Simulation summary

| formula | space group | system | method | remark | volume per atom [Å^3/atom] | experiment |
|---|---|---|---|---|---|---|
| Mg₂GeSnO₆ | R3 | - | DFT-PBEsol | - | 10.5 | - |
| Ga4TeSe2S | P3m1 | -1.2% biaxial strain in the (0001) plane | RPBE+D3 | - | 25.7 | - |
| AlNbB₄ | Pmmm | - | DFT-PBE | - | 8.9 | - |
| Nb5As6 | P63/mcm | - | DFT-r2SCAN | - | 18.9 | - |
| VTa₃Se₈ | P3m1 | - | PBE+D3(BJ) | - | 20.5 | - |
| NiAg | P4/mmm | - | DFT-r2SCAN | - | 13.8 | - |
| Re₃WB₈ | Imm2 | ε_biax = +2.4% in the (001) plane | PET-OMAD-S (machine-learned potential) | - | 9.4 | - |
| BiSb₃SeTe₅ | Cm | ε_biax = -1.2% in the (100) plane | PBE+D3(BJ) | - | 30.7 | - |
| Ti₂CaSrO₆ | I4̄2m | uniaxial strain ε = -0.5% along [110] | DFT-r2SCAN | - | 11.6 | - |
| PdPtTi₂Si₄ | Pm | external pressure of 5 GPa | MACE-MPA-0 (machine-learned potential) | - | 14.1 | - |
| NdLaO₃ | P3m1 | ε_biax = +0.8% in the (0001) plane | SevenNet-l3i5 (machine-learned potential) | - | 16.3 | - |
| FeLiRb₂F₆ | P3̄m1 | - | DFT-PBE | - | 16.4 | FeLiRb2F6 (R-3m): volume 14.37 Å³/atom (diffraction) |
| Pt₂NCl | P4₂ | - | SevenNet-l3i5 (machine-learned potential) | - | 21.6 | - |
| Sn₂Cd₃Se₂Te₃ | I4mm | external pressure of 2 GPa | DFT-r2SCAN | - | 26.8 | - |
| Nb₄AsP₃ | C2 | ε_biax = +1.6% in the (001) plane | DFT-PBEsol | - | 16.3 | - |
| 1T-titanium(IV) selenide | P3̄m1 | ε_biax = -1.6% in the (0001) plane | rev-vdW-DF2 | - | 20.9 | unstrained TiSe2 (P-3m1): volume 21.80 Å³/atom (diffraction) |
| GaInO₃ | R3c | - | AM05 | - | 11.2 | GaInO3 (P63/mmc): volume 11.42 Å³/atom (diffraction) |
| Ni₂TiCoGe₄ | Pm | - | PET-OMat-S (machine-learned potential) | - | 14.6 | - |
| NaKO | F4̄3m | - | DFT-PBE | - | 19.0 | - |
| TiN (titanium(III) nitride) | - | - | optB88-vdW | - | 9.6 | volume 9.51 Å³/atom (diffraction) |
| Co₃FeB₄ | Pm | uniaxial strain ε = +0.5% along [001] | PET-OMat-S (machine-learned potential) | - | 7.8 | - |
| In₂CaSi₂ | P4mm | uniaxial strain ε = +1.5% along [001] | PBE+D3(BJ) | - | 27.6 | - |
| Zn₂SSe | P3m1 | - | PBE+D3 | doubtful | 21.0 | - |
| Cd2Hg3Se2Te3 | Imm2 | +1.5% biaxial strain in the (001) plane | Stillinger-Weber (force field) | - | 31.8 | - |